At the MACE-MPA-0 (machine-learned potential) level, CaCdSnH₂ (P3m1) shows a formation energy of -0.22 eV per atom.

According to PBE, Al₄NAs₃ (Cmmm) has a formation energy of -0.14 eV per atom.

According to LAK, Si₂CGe (P4̄m2) (remark: doubtful: it includes the strain energy of another functional's geometry) has a formation energy of 0.38 eV per atom.

According to optB88-vdW, Ti₃NbN₄ (Cmmm) (remark: doubtful: it includes the strain energy of another functional's geometry) has a formation energy of -1.75 eV per atom.

At the PBE level, ordered Sn₀.₂₅Si₁.₂₅Ge₀.₅C (P3m1) shows a formation energy of 0.34 eV per atom.

According to PBEsol, Cu₂ScGaO₄ (P3̄m1) has a formation energy of -1.90 eV per atom.

According to MACE-MPA-0 (machine-learned potential), ordered Mo₀.₄W₀.₆ (C2/m) has a formation energy of 0.00 eV per atom.

At the LDA level, GaAl3As4 (Cc) (remark: doubtful: it includes the strain energy of another functional's geometry) shows a formation energy of -0.43 eV per atom.

According to LDA, YAgS₂O₈ (Amm2) has a formation energy of -2.08 eV per atom.

At the PBEsol level, LuScAl₂O₆ (P2₁/c) shows a formation energy of -3.13 eV per atom.

In the lab, KNbO3 (Amm2) shows a formation enthalpy of -1336 kJ/mol, or -2.769 eV/atom (orthorhombic perovskite, powder, 298 K, oxide melt solution calorimetry with thermochemical cycle). According to BLYP, KNbO3 (Amm2) (started as Amm2) (remark: doubtful: it includes the strain energy of another functional's geometry) has a formation energy of -2.55 eV per atom.

According to LAK, RuNiAl2 (P4/mmm) has a formation energy of -0.73 eV per atom.

At the PBEsol level, cubic PbZrO3 (Pm-3m) shows a formation energy of -2.54 eV per atom.

At the PBEsol level, K₄AgAuP₂ (Cm) shows a formation energy of -0.41 eV per atom.

According to MS2, Pb2SSe (Fd-3m) (remark: doubtful: it includes the strain energy of another functional's geometry) has a formation energy of -0.52 eV per atom.

At the r²SCAN level, 2H-WSSe (P63mc) (remark: doubtful: it includes the strain energy of another functional's geometry) shows a formation energy of -0.76 eV per atom.